Computed values

RuFe₈ in #139 | r²SCAN | computed bandgap energy: 0.00 eV
VNiSi in #62, (010)-plane biaxial strain: -3% | rMS-RPBEl | average DOS within approximately ±0.4 eV of the Fermi level: 0.765 states/eV per atom
SiO₂ (silica) in #9, (001)-plane biaxial strain: +1.5% | non-SCC DFTB (tight binding) | atomic volume: 14.7 Å³/atom [experimental value: unstrained SiO2 (Cc): volume 14.74 Å³/atom (diffraction)]
Bi3RuAl2O9 in P-3m1 | HSE06 | highest spin magnetic moment among all atomic sites: 0.824 μB
C₄H₆I₂N₂Zn in #63, at a pressure of 2 GPa | r2SCAN+D3(BJ) | lowest zone-center optical phonon frequency (negative if imaginary): -223.4 cm-1
Cd₄SSe₂Te in #115 | mBEEF | conduction-band effective mass: 0.11 m_e
WZ gallium arsenide, (112̄0)-plane biaxial strain: +3% | PBEsol | strain-induced change in total energy: 17.83 meV/atom | mean in-plane stress σ_∥ (positive = tensile): 4.121 GPa
Mg₂HgZnS₄ in #156 | PBEsol+D3(BJ) | conduction-band effective mass: 0.16 m_e
HfSiO4 in I41/amd, -1% uniaxial strain along [001] | HSE06 | computed bandgap energy: 7.25 eV [experimental value: unstrained HfSiO4 (amorphous): band gap 6.0 eV]
Sn₂CdS₃ in #65, Cmmm-type ordering | r²SCAN | ρ_calc: 5.351 g cm⁻³ | average nearest-neighbour interatomic distance: 2.794 Å | lattice parameter along the a axis: 5.708 Å | b-axis length: 17.00 Å | cell parameter along the c axis: 5.706 Å
MgRuCo₂C in #123, (001)-plane biaxial strain: -3% | LDA | atomic volume: 10.4 Å³/atom
KP6 in Pm-3m | N12 | formation energy per atom: 0.51 eV atom⁻¹